Relaxed structures from a DFT study of Co on Nb's site in Nb2O5 (C2/c)

They can include metastable forms and reference structures, such as a clean host or a free molecule. Learned potentials proposed many of the starting structures, and made any amorphous part.

A periodic cell (CoNb19O50, charge -1, atomic moments summing to 4.8 μB), relaxed in r2SCAN with forces of up to 0.28 eV/Å left:
70
Lattice="6.3972 -7.3394 0.0298 -7.8231 -2.4465 5.3619 -4.9713 -7.3394 -5.4214" pbc="T T T"
Nb -0.611 -13.536 -4.058
Nb -3.535 -11.073 -4.071
O -5.247 -6.839 -4.054
Co -3.506 -6.133 -4.077
O -1.72 -15.045 -3.404
O -1.755 -10.142 -3.394
O 2.176 -11.981 -2.9
O -4.27 -9.531 -2.895
O -0.695 -12.504 -2.538
O -7.1 -10.064 -2.548
O -0.694 -7.614 -2.511
O -3.24 -11.895 -2.03
O 3.159 -9.428 -2.004
O -3.222 -6.987 -2.021
Nb -4.254 -13.429 -1.354
O -6.039 -12.697 -1.365
Nb -1.418 -10.985 -1.364
Nb 2.152 -11.013 -1.39
O 0.361 -10.261 -1.357
Nb -7.807 -8.514 -1.398
Nb -4.231 -8.501 -1.396
O -6.036 -7.781 -1.38
Nb -1.455 -6.08 -1.376
O 0.35 -5.349 -1.352
Nb 2.133 -6.061 -1.321
O -2.457 -14.322 -0.702
O -8.851 -11.873 -0.74
O -2.45 -9.43 -0.709
O 3.958 -6.977 -0.661
O -2.447 -4.523 -0.697
O -4.95 -14.991 -0.16
O -4.977 -10.048 -0.199
O 1.427 -7.612 -0.171
O -4.972 -5.173 -0.204
O 1.421 -2.71 -0.162
O -7.809 -14.407 0.143
O -7.821 -9.49 0.141
O -1.438 -11.965 0.167
O -1.437 -7.057 0.166
O -1.424 -2.164 0.179
O -10.345 -10.125 0.631
O -3.967 -12.602 0.678
O -3.955 -7.689 0.683
O 2.457 -5.251 0.693
O -3.944 -2.808 0.677
O -6.79 -11.746 1.287
Nb -8.61 -11.015 1.303
Nb -5.011 -11.046 1.32
O -0.357 -9.317 1.337
Nb -2.157 -8.608 1.337
O -6.764 -6.881 1.316
Nb -8.574 -6.187 1.321
Nb -4.99 -6.145 1.339
O -0.362 -4.444 1.339
Nb -2.147 -3.717 1.34
Nb 1.44 -8.614 1.353
O -3.171 -10.142 1.99
O -9.554 -7.71 1.964
O -3.161 -5.25 1.998
O -5.684 -9.518 2.515
O 0.703 -7.084 2.538
O -5.681 -4.617 2.525
O -8.536 -5.171 2.84
O -2.136 -7.607 2.863
O -4.657 -6.98 3.372
O -4.658 -2.081 3.366
Nb -2.875 -10.98 4.025
O -1.092 -10.231 4.02
Nb -2.862 -6.068 4.042
Nb -5.703 -3.587 4.053

A periodic cell (CoNb19O50, charge +1, atomic moments summing to 2.7 μB), relaxed in r2SCAN with forces of up to 0.24 eV/Å left:
70
Lattice="6.3972 -7.3394 0.0298 -7.8231 -2.4465 5.3619 -4.9713 -7.3394 -5.4214" pbc="T T T"
Nb -3.533 -11.071 -4.111
Nb -0.551 -13.541 -4.047
O -5.184 -6.826 -3.989
Co -3.469 -6.088 -3.845
O -1.705 -15.041 -3.383
O -1.761 -10.12 -3.391
O 2.187 -12.012 -2.894
O -4.291 -9.52 -2.914
O -0.718 -12.481 -2.544
O -7.121 -10.082 -2.53
O -0.683 -7.623 -2.505
O -3.259 -11.858 -2.072
O -3.239 -6.94 -2.127
O 3.172 -9.436 -2.003
Nb -4.204 -13.344 -1.383
Nb -1.383 -10.962 -1.375
Nb 2.178 -11.001 -1.369
Nb -7.83 -8.532 -1.414
Nb -4.235 -8.513 -1.421
O -6.061 -7.819 -1.356
Nb -1.401 -6.067 -1.38
O 0.373 -5.33 -1.36
O -6.036 -12.754 -1.332
O 0.381 -10.252 -1.349
Nb 2.164 -6.067 -1.327
O -2.537 -14.361 -0.692
O -8.885 -11.856 -0.705
O -2.463 -9.421 -0.744
O -2.446 -4.533 -0.704
O 3.97 -6.976 -0.646
O -4.984 -10.066 -0.23
O 1.424 -7.587 -0.165
O -4.98 -5.183 -0.23
O 1.423 -2.627 -0.153
O -4.981 -15.091 0.072
O -7.789 -14.416 0.14
O -1.485 -11.984 0.146
O -1.447 -7.062 0.144
O -7.96 -9.512 0.157
O -1.418 -2.16 0.191
O -3.946 -7.701 0.639
O -3.944 -2.808 0.645
O -3.993 -12.638 0.658
O -10.434 -9.982 0.712
O 2.472 -5.225 0.683
O -6.739 -11.784 1.332
Nb -8.489 -11.075 1.334
Nb -4.947 -11.021 1.313
O -0.349 -9.315 1.312
Nb -2.137 -8.599 1.331
Nb 1.444 -8.597 1.349
O -6.774 -6.894 1.291
Nb -8.561 -6.181 1.302
Nb -4.977 -6.181 1.293
O -0.36 -4.44 1.328
Nb -2.148 -3.72 1.337
O -3.16 -10.153 1.97
O -9.599 -7.733 1.958
O -3.184 -5.246 1.993
O -5.728 -4.624 2.445
O -5.671 -9.517 2.501
O 0.692 -7.111 2.588
O -8.544 -5.188 2.833
O -2.148 -7.601 2.853
O -4.66 -6.969 3.355
O -4.674 -2.098 3.353
Nb -2.861 -10.983 4.036
O -1.088 -10.219 4.001
Nb -2.879 -6.065 4.039
Nb -5.718 -3.629 3.952

A periodic cell (CoNb19O50, charge +3, atomic moments summing to 2.7 μB), relaxed in r2SCAN with forces of up to 0.72 eV/Å left:
70
Lattice="6.3972 -7.3394 0.0298 -7.8231 -2.4465 5.3619 -4.9713 -7.3394 -5.4214" pbc="T T T"
O 1.407 -13.954 -4.342
Nb -0.951 -13.357 -4.101
Nb -3.611 -10.887 -4.067
Co -3.282 -6.235 -3.611
O -1.699 -15.022 -3.401
O -1.73 -10.11 -3.388
O 2.268 -12.109 -2.86
O -4.267 -9.385 -2.944
O -0.698 -12.509 -2.523
O -7.111 -10.062 -2.513
O -0.667 -7.618 -2.475
O -3.23 -11.788 -2.097
O 3.183 -9.45 -2.028
O -3.161 -6.958 -1.978
Nb -4.149 -13.279 -1.441
Nb 2.219 -11.026 -1.356
Nb -1.359 -10.907 -1.35
O 0.427 -10.271 -1.352
Nb -7.834 -8.536 -1.398
O -6.038 -7.781 -1.402
Nb 2.185 -6.11 -1.422
O -6.009 -12.81 -1.293
Nb -4.292 -8.564 -1.289
Nb -1.309 -6.063 -1.279
O 0.429 -5.302 -1.336
O -2.616 -14.402 -0.681
O -8.877 -11.811 -0.703
O -2.424 -9.406 -0.715
O 3.971 -6.961 -0.691
O -2.402 -4.53 -0.68
O -4.96 -10.132 -0.267
O 1.448 -7.59 -0.194
O -4.945 -5.2 -0.23
O 1.428 -2.623 -0.199
O -1.502 -12.002 0.122
O -5.746 -15.604 0.205
O -7.888 -14.342 0.161
O -7.894 -9.497 0.166
O -1.388 -7.055 0.245
O -1.396 -2.13 0.199
O -4.019 -12.714 0.644
O -3.929 -7.717 0.646
O -3.926 -2.804 0.635
O 2.392 -5.215 0.741
O -10.391 -9.961 0.833
Nb -4.907 -11.094 1.322
O -0.335 -9.349 1.319
Nb 1.429 -8.592 1.328
O -6.76 -6.901 1.266
Nb -8.54 -6.187 1.284
Nb -4.966 -6.178 1.302
Nb -2.162 -3.69 1.346
O -6.713 -11.81 1.357
Nb -8.446 -11.064 1.352
Nb -2.11 -8.601 1.371
O -0.353 -4.396 1.373
O -3.169 -10.17 1.954
O -9.546 -7.77 2.026
O -3.174 -5.234 2.006
O -5.695 -9.516 2.406
O -5.722 -4.602 2.404
O 0.717 -7.094 2.563
O -8.546 -5.194 2.809
O -2.153 -7.623 2.902
O -4.652 -2.077 3.343
O -4.661 -6.966 3.35
Nb -5.669 -3.633 3.915
Nb -2.843 -10.988 4.025
O -1.066 -10.254 3.98
Nb -2.869 -6.039 4.026

A periodic cell (CoNb19O50, charge +3, atomic moments summing to 4.6 μB), relaxed in r2SCAN with forces of up to 0.63 eV/Å left:
70
Lattice="6.3972 -7.3394 0.0298 -7.8231 -2.4465 5.3619 -4.9713 -7.3394 -5.4214" pbc="T T T"
O -5.363 -6.961 -4.175
Nb -1 -13.351 -4.087
Nb -3.618 -10.873 -4.078
Co -3.152 -6.138 -3.626
O -1.725 -15.018 -3.398
O -1.731 -10.09 -3.401
O 2.319 -12.103 -2.952
O -4.273 -9.394 -2.938
O -0.713 -12.492 -2.521
O -7.113 -10.049 -2.53
O -0.653 -7.622 -2.466
O -3.222 -11.778 -2.105
O 3.187 -9.465 -2.034
O -3.165 -6.969 -1.95
Nb -4.139 -13.269 -1.442
Nb 2.237 -11.019 -1.364
Nb -1.353 -10.865 -1.38
O 0.454 -10.27 -1.392
Nb -7.83 -8.528 -1.398
O -6.046 -7.774 -1.389
Nb 2.183 -6.099 -1.438
O -6.002 -12.811 -1.286
Nb -4.274 -8.509 -1.319
Nb -1.296 -6.088 -1.261
O 0.425 -5.299 -1.324
O -2.608 -14.392 -0.675
O -8.875 -11.82 -0.705
O -2.418 -9.394 -0.715
O 3.939 -6.958 -0.706
O -2.397 -4.54 -0.699
O -4.944 -10.115 -0.277
O -4.927 -5.204 -0.263
O 1.439 -7.585 -0.195
O 1.415 -2.596 -0.201
O -1.467 -11.958 0.104
O -7.853 -14.381 0.166
O -7.851 -9.497 0.159
O -1.408 -2.137 0.179
O -1.371 -7.047 0.279
O -6.011 -16.004 0.489
O -3.993 -12.693 0.635
O -3.934 -2.81 0.602
O -3.92 -7.718 0.66
O 2.367 -5.188 0.704
O -10.351 -9.881 0.795
O -6.717 -11.809 1.339
Nb -4.912 -11.072 1.288
Nb -8.436 -11.04 1.341
O -0.338 -9.352 1.302
Nb 1.421 -8.589 1.321
O -6.725 -6.874 1.271
Nb -4.93 -6.16 1.292
Nb -8.479 -6.113 1.267
Nb -2.158 -3.681 1.336
Nb -2.114 -8.603 1.379
O -0.357 -4.391 1.369
O -3.175 -10.171 1.954
O -9.429 -7.725 2.03
O -3.161 -5.233 2.006
O -5.701 -9.518 2.397
O -5.705 -4.586 2.394
O 0.715 -7.094 2.568
O -8.519 -5.159 2.811
O -2.149 -7.63 2.913
O -4.653 -6.957 3.349
O -4.65 -2.075 3.339
Nb -5.666 -3.623 3.912
Nb -2.848 -10.966 4.021
O -1.069 -10.243 3.962
Nb -2.86 -6.051 4.045

A periodic cell (CoNb19O50, charge +6), relaxed in r2SCAN with forces of up to 0.40 eV/Å left:
70
Lattice="6.3972 -7.3394 0.0298 -7.8231 -2.4465 5.3619 -4.9713 -7.3394 -5.4214" pbc="T T T"
Nb -3.494 -11.027 -4.128
Nb -0.783 -13.647 -4.03
O -5.28 -6.961 -3.787
Co -3.911 -5.97 -3.586
O -1.711 -10.149 -3.401
O -1.743 -15.083 -3.307
O -4.238 -9.532 -2.964
O 1.786 -12.017 -2.732
O -0.646 -12.476 -2.61
O -0.787 -7.624 -2.558
O -7.085 -10.099 -2.535
O -3.189 -11.893 -2.123
O 3.199 -9.448 -1.973
O -3.355 -6.893 -2.046
Nb -4.191 -13.286 -1.4
O -6.066 -12.737 -1.382
Nb -1.343 -10.864 -1.448
Nb -7.867 -8.58 -1.352
Nb -4.292 -8.559 -1.43
Nb 2.153 -6.081 -1.355
O 0.374 -5.382 -1.373
O 0.4 -10.176 -1.331
O -6.091 -7.885 -1.314
Nb -1.4 -6.145 -1.346
Nb 2.218 -10.852 -1.119
O -2.446 -9.421 -0.774
O -2.43 -4.54 -0.763
O -2.591 -14.395 -0.696
O -8.858 -11.924 -0.688
O 4.075 -6.928 -0.663
O -4.946 -10.149 -0.255
O -4.994 -5.217 -0.228
O 1.451 -2.621 -0.185
O 1.519 -7.563 -0.098
O -1.463 -11.932 0.124
O -5.804 -14.903 0.216
O -7.072 -14.645 0.168
O -7.92 -9.614 0.177
O -1.398 -7.068 0.204
O -1.374 -2.094 0.204
O -4.049 -12.727 0.628
O -3.939 -7.765 0.621
O 2.676 -5.163 0.629
O -3.941 -2.82 0.691
O -10.186 -8.848 0.953
O -6.86 -7.008 1.21
Nb -5.084 -6.307 1.217
Nb -8.512 -6.008 1.161
Nb -8.337 -11.158 1.319
Nb -4.905 -11.011 1.334
O -0.382 -9.391 1.282
Nb -2.149 -8.606 1.309
O -0.283 -4.467 1.318
Nb -1.994 -3.597 1.281
O -6.669 -11.909 1.397
Nb 1.326 -8.575 1.416
O -9.806 -7.832 1.826
O -3.133 -5.233 1.937
O -3.136 -10.202 1.971
O -5.763 -4.691 2.318
O -5.689 -9.55 2.48
O 0.648 -7.164 2.626
O -8.579 -5.242 2.819
O -2.151 -7.66 2.881
O -4.65 -6.979 3.306
O -4.652 -2.177 3.349
Nb -2.865 -5.932 3.661
Nb -5.668 -3.76 3.832
Nb -2.77 -10.948 3.986
O -1.003 -10.24 4.032

A periodic cell (CoNb19O50, charge +5, atomic moments summing to 2.7 μB), relaxed in r2SCAN with forces of up to 0.68 eV/Å left:
70
Lattice="6.3972 -7.3394 0.0298 -7.8231 -2.4465 5.3619 -4.9713 -7.3394 -5.4214" pbc="T T T"
Nb -3.491 -11.043 -4.13
Nb -0.732 -13.634 -4.018
O -5.285 -6.962 -3.831
Co -3.879 -5.967 -3.554
O -1.709 -10.137 -3.398
O -1.732 -15.08 -3.316
O -4.242 -9.542 -2.956
O 1.901 -11.957 -2.712
O -0.7 -12.466 -2.595
O -0.766 -7.621 -2.56
O -7.08 -10.097 -2.543
O -3.228 -11.883 -2.112
O 3.195 -9.43 -1.958
O -3.342 -6.895 -2.023
Nb -1.341 -10.881 -1.455
Nb -4.205 -13.296 -1.398
O -6.073 -12.714 -1.395
Nb -7.857 -8.581 -1.359
Nb -4.282 -8.57 -1.428
O 0.371 -5.382 -1.385
O 0.382 -10.154 -1.29
O -6.085 -7.881 -1.314
Nb -1.407 -6.14 -1.344
Nb 2.156 -6.083 -1.346
Nb 2.196 -10.861 -1.145
O -2.454 -9.428 -0.769
O -2.597 -14.404 -0.698
O -8.854 -11.92 -0.687
O 4.053 -6.951 -0.66
O -2.427 -4.541 -0.748
O -4.956 -10.137 -0.243
O -4.988 -5.196 -0.205
O 1.459 -2.605 -0.166
O 1.497 -7.559 -0.099
O -7.142 -14.601 0.127
O -1.45 -11.934 0.13
O -5.84 -14.824 0.199
O -7.88 -9.624 0.159
O -1.39 -7.075 0.193
O -1.355 -2.118 0.2
O -4.032 -12.703 0.63
O -3.932 -7.755 0.623
O 2.671 -5.158 0.624
O -3.923 -2.808 0.704
O -10.236 -8.968 0.916
Nb -8.512 -6.023 1.148
O -6.849 -7.005 1.206
Nb -5.071 -6.303 1.227
Nb -8.339 -11.144 1.321
Nb -4.9 -11.023 1.335
O -0.368 -9.382 1.303
Nb -2.141 -8.621 1.31
O -0.285 -4.471 1.3
Nb -2.01 -3.613 1.277
O -6.668 -11.909 1.426
Nb 1.355 -8.581 1.412
O -9.813 -7.9 1.747
O -3.141 -5.238 1.948
O -3.134 -10.205 1.968
O -5.772 -4.703 2.34
O -5.677 -9.545 2.487
O 0.655 -7.156 2.624
O -8.601 -5.264 2.803
O -2.146 -7.649 2.86
O -4.646 -6.98 3.315
O -4.649 -2.179 3.353
Nb -2.873 -5.936 3.689
Nb -5.684 -3.747 3.842
Nb -2.797 -10.954 4
O -1.019 -10.254 3.997

A periodic cell (CoNb19O50, charge +5, atomic moments summing to 4.6 μB), relaxed in r2SCAN with forces of up to 0.38 eV/Å left:
70
Lattice="6.3972 -7.3394 0.0298 -7.8231 -2.4465 5.3619 -4.9713 -7.3394 -5.4214" pbc="T T T"
Nb -1.015 -13.364 -4.073
Nb -3.558 -10.805 -4.05
O 1.39 -13.595 -3.947
Co -3.042 -6.321 -3.933
O 1.919 -12.483 -3.549
O -1.731 -10.142 -3.415
O -1.729 -15.036 -3.307
O -4.309 -9.379 -2.959
O -0.74 -12.502 -2.51
O -7.02 -10.229 -2.523
O -0.689 -7.644 -2.512
O -3.252 -11.752 -2.046
O 3.183 -9.529 -2.02
O -3.219 -6.953 -2.028
Nb -7.691 -8.818 -1.543
Nb -4.397 -13.094 -1.391
O -6.175 -12.619 -1.38
O 0.401 -10.261 -1.411
O -6.056 -7.78 -1.415
Nb 2.1 -6.109 -1.374
Nb -1.414 -10.919 -1.348
Nb -4.26 -8.452 -1.331
Nb -1.387 -6.152 -1.335
O 0.355 -5.345 -1.34
Nb 2.167 -10.765 -0.958
O -8.921 -11.86 -0.734
O -2.443 -9.412 -0.711
O -2.453 -4.541 -0.672
O -2.847 -14.579 -0.571
O 3.942 -6.979 -0.637
O -4.965 -5.231 -0.367
O -4.131 -14.992 -0.296
O 1.394 -2.717 -0.268
O -4.949 -10.102 -0.243
O 1.434 -7.603 -0.139
O -7.877 -14.397 0.139
O -1.519 -12.016 0.128
O -7.835 -9.549 0.147
O -1.424 -7.068 0.239
O -1.46 -2.191 0.242
O -3.999 -12.673 0.612
O -10.318 -10.161 0.675
O -3.968 -7.722 0.665
O 2.363 -5.218 0.749
O -4.004 -2.764 0.728
Nb -5 -6.149 1.228
Nb -2.011 -3.884 1.246
O -6.683 -11.868 1.334
Nb -8.395 -11.091 1.309
Nb -4.931 -11.007 1.344
O -6.788 -6.884 1.253
O -0.371 -9.354 1.374
Nb -2.153 -8.611 1.371
Nb -8.511 -6.083 1.41
O -0.274 -4.52 1.415
Nb 1.297 -8.412 1.5
O -3.203 -5.264 1.936
O -3.168 -10.191 2.034
O -9.53 -7.668 2.063
O -5.741 -4.596 2.362
O -5.74 -9.542 2.459
O 0.631 -6.968 2.584
O -2.154 -7.625 2.899
O -8.457 -5.158 2.944
O -4.72 -6.985 3.333
O -4.653 -2.106 3.328
Nb -5.699 -3.665 3.909
Nb -2.998 -6.119 4.005
Nb -2.834 -10.946 4.101
O -1.071 -10.214 4.162

A periodic cell (CoNb19O50, charge +6), relaxed in r2SCAN with forces of up to 0.41 eV/Å left:
70
Lattice="6.3972 -7.3394 0.0298 -7.8231 -2.4465 5.3619 -4.9713 -7.3394 -5.4214" pbc="T T T"
O -5.285 -6.984 -4.258
Nb -3.439 -11.057 -4.223
Nb -0.693 -13.452 -4.12
Co -3.901 -7.687 -3.679
O -1.744 -10.092 -3.48
O -1.739 -15.01 -3.421
O 2.316 -12.202 -3.009
O -4.233 -9.246 -3.04
O -0.724 -12.479 -2.598
O -0.844 -7.564 -2.617
O -7.084 -10.03 -2.534
O -3.427 -7.053 -2.176
O -3.227 -11.683 -2.14
O 3.172 -9.564 -2.094
Nb -1.328 -10.776 -1.534
O 0.48 -10.256 -1.498
Nb -7.889 -8.477 -1.462
Nb -4.155 -13.142 -1.444
O -6.074 -7.806 -1.389
Nb 2.183 -6.119 -1.441
O -6.018 -12.765 -1.331
Nb -1.362 -6.119 -1.349
O 0.358 -5.377 -1.344
Nb 2.231 -10.906 -0.959
Nb -4.436 -8.702 -1.018
O -8.873 -11.841 -0.754
O -2.436 -9.384 -0.76
O 3.925 -7.023 -0.757
O -2.588 -14.296 -0.727
O -2.442 -4.574 -0.683
O -5.048 -10.282 -0.296
O 1.406 -7.62 -0.251
O -4.971 -5.249 -0.324
O 1.402 -2.693 -0.291
O -1.382 -11.842 0.04
O -7.787 -14.431 0.101
O -7.922 -9.455 0.123
O -1.433 -2.22 0.135
O -1.441 -7.084 0.176
O -3.964 -12.619 0.571
O -10.458 -10.104 0.615
O -3.981 -7.753 0.623
O 2.489 -5.272 0.619
O -3.966 -2.777 0.689
Nb -8.358 -5.93 1.102
Nb -8.419 -11.011 1.184
O -6.745 -11.86 1.317
O -0.314 -9.356 1.323
Nb -2.071 -8.653 1.341
O -6.732 -6.902 1.251
Nb -4.954 -6.109 1.328
Nb 1.372 -8.39 1.389
O -0.255 -4.406 1.44
Nb -2.017 -3.712 1.383
Nb -4.958 -11.147 1.469
O -10.976 -7.402 1.463
O -3.196 -10.169 1.948
O -9.7 -7.495 2
O -3.157 -5.234 1.967
O -5.741 -4.572 2.317
O -5.753 -9.533 2.368
O 0.668 -7 2.547
O -8.506 -5.134 2.74
O -2.138 -7.62 2.84
O -4.669 -6.98 3.295
O -4.664 -2.068 3.326
Nb -5.667 -3.632 3.88
Nb -2.782 -10.984 4
O -1.047 -10.219 3.992
Nb -2.837 -6.092 3.978

A periodic cell (CoNb19O50, charge +6, atomic moments summing to 1.8 μB), relaxed in r2SCAN with forces of up to 0.88 eV/Å left:
70
Lattice="6.3972 -7.3394 0.0298 -7.8231 -2.4465 5.3619 -4.9713 -7.3394 -5.4214" pbc="T T T"
O -5.295 -7.004 -4.255
Nb -3.448 -11.032 -4.212
Nb -0.759 -13.435 -4.129
Co -3.893 -7.594 -3.65
O -1.741 -10.11 -3.467
O -1.729 -15.013 -3.423
O 2.227 -11.977 -3.077
O -4.215 -9.188 -3.065
O -0.739 -12.485 -2.594
O -0.827 -7.587 -2.619
O -7.085 -10.032 -2.534
O -3.239 -11.684 -2.133
O 3.197 -9.5 -2.06
O -3.376 -7.093 -2.124
Nb -1.333 -10.826 -1.474
O 0.475 -10.267 -1.482
Nb 2.176 -6.115 -1.468
Nb -4.153 -13.162 -1.438
Nb -7.895 -8.489 -1.434
O -6.065 -7.822 -1.385
Nb -1.37 -6.105 -1.391
O 0.354 -5.366 -1.382
O -6.017 -12.783 -1.326
Nb 2.25 -10.877 -1.003
Nb -4.431 -8.715 -1.017
O 3.93 -7.003 -0.756
O -2.592 -14.316 -0.728
O -8.867 -11.847 -0.749
O -2.446 -9.409 -0.747
O -2.439 -4.559 -0.702
O -5.055 -10.296 -0.302
O -4.954 -5.241 -0.346
O 1.417 -2.682 -0.291
O 1.414 -7.606 -0.25
O -7.787 -14.441 0.098
O -1.406 -11.895 0.061
O -7.937 -9.487 0.129
O -1.452 -7.077 0.142
O -1.415 -2.194 0.149
O -3.954 -12.623 0.581
O -3.987 -7.758 0.616
O 2.468 -5.262 0.621
O -10.446 -10.156 0.678
O -3.952 -2.772 0.676
Nb -8.392 -11.067 1.212
O -6.738 -6.898 1.248
Nb -8.412 -5.993 1.17
O -6.707 -11.875 1.344
O -0.309 -9.354 1.308
Nb -2.06 -8.634 1.319
Nb -4.962 -6.106 1.289
Nb 1.381 -8.403 1.379
O -0.258 -4.382 1.442
Nb -2.029 -3.704 1.379
Nb -4.915 -11.151 1.457
O -11.06 -7.546 1.46
O -3.178 -10.155 1.946
O -9.724 -7.517 1.992
O -3.164 -5.23 1.96
O -5.747 -9.526 2.349
O -5.742 -4.566 2.293
O 0.684 -7.007 2.543
O -2.134 -7.613 2.827
O -8.486 -5.111 2.759
O -4.67 -6.977 3.284
O -4.657 -2.075 3.323
Nb -5.655 -3.647 3.857
Nb -2.767 -10.958 4.016
O -1.018 -10.205 4.012
Nb -2.841 -6.102 3.97

A periodic cell (CoNb19O50, charge +5, atomic moments summing to 2.7 μB), relaxed in r2SCAN with forces of up to 0.46 eV/Å left:
70
Lattice="6.3972 -7.3394 0.0298 -7.8231 -2.4465 5.3619 -4.9713 -7.3394 -5.4214" pbc="T T T"
Nb -0.993 -13.379 -4.073
O 1.46 -13.552 -3.995
Nb -3.577 -10.855 -4.047
Co -2.985 -6.234 -3.952
O 1.947 -12.43 -3.525
O -1.745 -10.154 -3.4
O -1.73 -15.034 -3.315
O -4.31 -9.4 -2.954
O -0.732 -12.502 -2.514
O -7.052 -10.185 -2.513
O -0.68 -7.651 -2.5
O -3.201 -6.908 -2.155
O -3.265 -11.804 -2.025
O 3.164 -9.516 -2.026
Nb -7.738 -8.765 -1.492
O -6.142 -12.665 -1.356
Nb -1.412 -10.897 -1.379
O 0.397 -10.263 -1.424
Nb -4.259 -8.436 -1.365
O -6.059 -7.786 -1.427
Nb 2.107 -6.112 -1.374
Nb -4.362 -13.166 -1.321
Nb -1.381 -6.138 -1.323
O 0.354 -5.343 -1.345
Nb 2.181 -10.77 -0.966
O -8.927 -11.861 -0.71
O -2.446 -9.395 -0.737
O -2.468 -4.549 -0.675
O 3.938 -6.987 -0.641
O -2.834 -14.619 -0.502
O -4.982 -5.222 -0.356
O -4.951 -10.066 -0.257
O -4.171 -15.127 -0.219
O 1.39 -2.71 -0.233
O 1.426 -7.596 -0.132
O -7.885 -14.403 0.128
O -1.489 -11.994 0.121
O -7.834 -9.566 0.165
O -1.423 -7.074 0.228
O -1.469 -2.198 0.227
O -3.957 -7.701 0.618
O -3.996 -12.639 0.653
O -10.325 -10.133 0.726
O -4.01 -2.77 0.716
O 2.378 -5.228 0.754
O -6.792 -6.889 1.238
Nb -5.003 -6.15 1.229
O -6.68 -11.866 1.333
Nb -8.391 -11.108 1.331
Nb -4.932 -10.991 1.319
Nb -8.499 -6.046 1.335
Nb -2.034 -3.844 1.288
O -0.374 -9.347 1.366
Nb -2.155 -8.613 1.365
O -0.302 -4.512 1.4
Nb 1.298 -8.411 1.504
O -3.216 -5.253 1.942
O -3.174 -10.177 2.026
O -9.511 -7.71 2.044
O -5.757 -4.611 2.381
O -5.739 -9.535 2.456
O 0.641 -7.008 2.622
O -2.16 -7.616 2.883
O -8.501 -5.173 2.907
O -4.716 -6.99 3.33
O -4.644 -2.136 3.324
Nb -5.703 -3.669 3.92
Nb -2.988 -6.111 4.006
Nb -2.846 -10.958 4.085
O -1.079 -10.23 4.152

A periodic cell (CoNb19O50, charge +4), relaxed in r2SCAN with forces of up to 0.49 eV/Å left:
70
Lattice="6.3972 -7.3394 0.0298 -7.8231 -2.4465 5.3619 -4.9713 -7.3394 -5.4214" pbc="T T T"
Nb -3.462 -10.992 -4.196
Nb -0.687 -13.455 -4.121
O -5.314 -6.955 -4.148
Co -3.771 -7.342 -3.589
O -1.743 -15.009 -3.435
O -1.726 -10.121 -3.446
O -4.172 -9.069 -3.091
O 2.259 -11.944 -2.993
O -0.737 -12.497 -2.576
O -7.089 -10.029 -2.564
O -0.785 -7.589 -2.599
O -3.262 -11.709 -2.123
O 3.193 -9.442 -2.042
O -3.303 -7.053 -1.989
Nb -4.152 -13.226 -1.47
Nb -1.354 -10.86 -1.467
Nb -7.874 -8.497 -1.457
O 0.444 -10.253 -1.443
O -6.07 -7.806 -1.355
Nb -1.361 -6.094 -1.363
Nb 2.174 -6.093 -1.431
O 0.366 -5.34 -1.392
O -6.009 -12.799 -1.329
Nb 2.218 -10.976 -1.207
Nb -4.411 -8.736 -1.138
O -8.862 -11.846 -0.768
O -2.602 -14.345 -0.724
O -2.441 -9.424 -0.745
O 3.939 -6.977 -0.725
O -2.422 -4.556 -0.717
O -5.024 -10.285 -0.305
O -4.982 -5.214 -0.289
O 1.408 -2.713 -0.316
O 1.411 -7.592 -0.241
O -7.82 -14.402 0.098
O -1.449 -11.933 0.064
O -7.886 -9.493 0.104
O -1.407 -2.18 0.13
O -1.428 -7.072 0.163
O -3.994 -12.668 0.607
O -10.406 -10.109 0.605
O -3.983 -7.748 0.577
O 2.459 -5.22 0.638
O -3.935 -2.798 0.573
Nb -8.457 -11.029 1.218
Nb -8.47 -6.034 1.184
O -6.74 -11.825 1.33
O -0.322 -9.342 1.303
Nb -2.089 -8.63 1.317
Nb 1.432 -8.508 1.326
O -6.767 -6.9 1.258
Nb -4.977 -6.148 1.297
Nb -2.083 -3.698 1.335
Nb -4.943 -11.161 1.435
O -0.289 -4.343 1.417
O -11.077 -7.763 1.512
O -3.18 -10.158 1.93
O -3.161 -5.239 1.945
O -9.696 -7.629 1.977
O -5.713 -9.515 2.388
O -5.722 -4.588 2.351
O 0.698 -7.05 2.529
O -2.15 -7.617 2.827
O -8.521 -5.131 2.759
O -4.663 -6.974 3.286
O -4.645 -2.089 3.294
Nb -5.672 -3.628 3.899
Nb -2.798 -10.949 4.013
O -1.041 -10.196 4.003
Nb -2.847 -6.076 3.974
